Calculated properties

## cubic Cr (No. 217)
DFT (LDA) results
magnetic moment: 0.00 μB per atom

## rhombohedral Zr-Mn-Bi compound Zr$_3$Mn$_3$Bi$_2$ (No. 155), ferromagnetically ordered
AM05 results
magnetic moment: 0.80 μB per atom

## NbTi3O8 (C2/m)
revPBE results
remark: doubtful: the run may have ended in a false, metastable or unconverged electronic or spin state
magnetic moment: 0.01 μB per atom

## rhombohedral MnHgSe$_2$ (manganese mercury selenide) (No. 160)
DFT (PBE) results
remark: not the ground state
magnetic moment: 1.25 μB per atom

## NaCrSe2 (R-3m), +3% shear strain between [0001] and [1-100]
SCAN results
magnetic moment: 0.75 μB per atom
lab value: unstrained NaCrSe2 (R-3m): saturation moment per atom = 0.75 μB (single crystal, in a saturating field, 2 K, SQUID magnetometry)

## LaPrZn6Si4 (P6/mmm), +1.2% biaxial strain in the (0001) plane
DFT (r2SCAN) results
magnetic moment: 0.25 μB per atom

## cubic VH$_2$ (vanadium hydride) (No. 225), keeping the TiH$_2$ lattice
DFT (PBE) results
magnetic moment: 0.00 μB per atom

## rhombohedral Co$_3$Sn$_2$S$_2$ (cobalt tin sulfide) (No. 166), (11$\bar{2}$0)-plane biaxial strain: -1%
DFT (LDA) results
magnetic moment: 0.10 μB per atom
lab value: unstrained Co3Sn2S2 (shandite, R-3m): saturation moment per atom = 0.124 μB (single crystal)